DFT results

Formula & Symmetry & Case & Functional & Remark & Theoretical band gap [eV] & lab value \\
\hline
Zr$_{2}$Ti$_{2}$CN$_{3}$ & No. 166 & +0.75% biaxial strain parallel to (0001) & PBEsol & - & 0.00 & - \\
ZrSiO$_{4}$ & No. 65 & lattice fixed to that of TiSiO$_{4}$ & GLLB-SC & - & 3.66 & unstrained ZrSiO4 (I41/amd): band gap 7.1 eV (estimate from synchrotron-excited luminescence spectra) \\
CuCdGaO$_{3}$ & No. 156 & under 4 GPa & PBEsol & - & 0.00 & - \\
HfZr$_{3}$S$_{8}$ & No. 25 & - & PBEsol & - & 0.75 & - \\
Si5C3 & Pm & +1% uniaxial strain along [100] & rev-vdW-DF2 & - & 0.00 & - \\
MgZn$_{5}$O$_{6}$ & No. 8 & uniaxial [100] strain of -3% & r2SCAN & - & 1.63 & - \\
LaCo$_{3}$B$_{4}$O$_{12}$ & No. 155 & - & HSE06 & - & 3.88 & - \\
tetragonal BiOCl & - & under 6 GPa & HSE06@PBE & doubtful: the step to a band edge, which was taken from another method's bands, may not hold here & 3.77 & BiOCl (P4/nmm) at ambient pressure: band gap 3.19 eV \\
Bi2Se2ICl & Pmn21 & - & LDA & - & 1.30 & - \\
Cu$_{2}$TlSe$_{2}$O$_{10}$ & No. 12 & +1.5% biaxial strain parallel to (001) & PBEsol & - & 0.00 & - \\
In$_{2}$Ga$_{2}$As$_{3}$Sb & No. 160 & uniaxial strain ∥ [0001]: +1.5%, transverse dimensions constant & rev-vdW-DF2 & - & 0.00 & - \\
Ga$_{2}$TeSe & No. 156 & under 6 GPa & LDA & - & 0.25 & GaTe0.5Se0.5 (alloy, monoclinic, C2/m): band gap 1.8 eV (nanostructure, photoluminescence) \\